Computed values

Within r2SCAN, Ni3Ag6InSb [Cm] (-1% uniaxial strain along [010]) is found to have a volume of 16.2 Å³ per atom. Within HSE06+D3(BJ), the vanadium titanium rhenium sulfide V2TiReS8 [Pmm2] is found to have a volume of 16.4 Å³ per atom. MgCd2SSe2 [Imm2] was studied in MACE-MPA-0 (machine-learned potential), where its volume equals 27.8 Å³ per atom. Within r2SCAN, the Mg-Rh-Ag compound Mg5RhAg [P4/mmm] is found to have a volume of 19.6 Å³ per atom. When unstrained LiMnAs (P4/nmm) is measured, the volume is 18.72 Å³/atom (diffraction). Within PET-OMat-S (machine-learned potential), LiMnAs [P4/nmm] (-0.5% biaxial strain in the (100) plane) is found to have a volume of 15.6 Å³ per atom. ordered Ga0.25Al0.75As0.25Sb0.75 [P3m1] was studied in PET-OMAD-S (machine-learned potential), where its volume equals 27.5 Å³ per atom. In the lab, unstrained CBr2Se4 (Pna21) shows a volume of 26.82 Å³/atom (diffraction). Within r2SCAN+D3(BJ), CBr2Se4 [Pna2_1] (+1.5% uniaxial strain along [010]) (remark: doubtful: it relaxed to a cell whose proportions differ from the given one's by over 8%) is found to have a volume of 27.2 Å³ per atom. the vanadium tin selenide VSn2Se6 [C2/m] was studied in r2SCAN+D3(BJ), where its volume equals 24.2 Å³ per atom.